DFT results

| compound | space group | case | experimental value | theory | lattice constant a [Å] | lattice constant b [Å] | lattice constant c [Å] | density [g/cm³] | mean distance to the nearest neighbour [Å] | shortest distance from Zn to its first shell of neighbours [Å] |
|---|---|---|---|---|---|---|---|---|---|---|
| Ba₂ZnBi₂ | Ibam | under biaxial strain of -3% in the (010) plane | Ba2ZnBi2 (Ibam): a = 7.28, b = 14.325, c = 7.089 Å (200 K, diffraction, on the paper's own axes) | DFT (PBE) | 7.159 | 14.75 | 6.979 | 6.834 | 3.066 | 2.861 |